Formula  Symmetry  System  Method  Result  expt.
β-quartz GeO2  P6222, hexagonal  -  PBE  mean atomic volume 16.8 Å³/atom  GeO2 (P42/mnm): volume 9.26 Å³/atom (diffraction)
(100) ZnCd2S2Se surface  I-4m2, tetragonal  film 4.1 angstroms in thickness  TPSS  ionisation energy 5.61 eV  -
6R-PbI2  -  free-standing 2D crystal, thickness 1 layer  PBE+D3(BJ)  CBM effective mass 0.27 m0  -
Al7P3Sb2As2  P1, triclinic  -  PET-OMat-S (machine-learned potential)  bulk modulus K 66 GPa  -
(110) AgTi surface  P4/nmm, tetragonal  film 4.0 angstroms in thickness  EAM (force field)  surface formation energy 1.22 J/m^2  -
GaSb  -  -  LDA  mean atomic volume 27.8 Å³/atom  -
Ti2NBr  P-6m2  (11-20) surface, 6.2 Å film  PBE  electron work function 3.47 eV  -
(001) Hf2MgO5 surface  Cmcm, orthorhombic  film 10.5 angstroms in thickness  HSEsol  electron affinity 1.65 eV  -
(10-10) LaNaTe2 surface  R-3m, rhombohedral  film 7.9 angstroms in thickness  HSE06@PBE  theoretical lowest direct band-gap energy E_dir 2.726 eV  -
(110) L21 ZnCo2Ge surface  -  film 8.0 angstroms in thickness  PBE  electron work function 4.84 eV  -
ZrCl3  P63/mcm, hexagonal  Zr-site Hf, 16.7% Hf-doped  r²SCAN+D3(BJ)  N(E) within ~0.4 eV of EF 0.219 states/eV per atom  -
TaNbO5  P2/m  Hf substituting for Ta, 1 in 4  PBEsol  substitutional energy 0.58 eV  -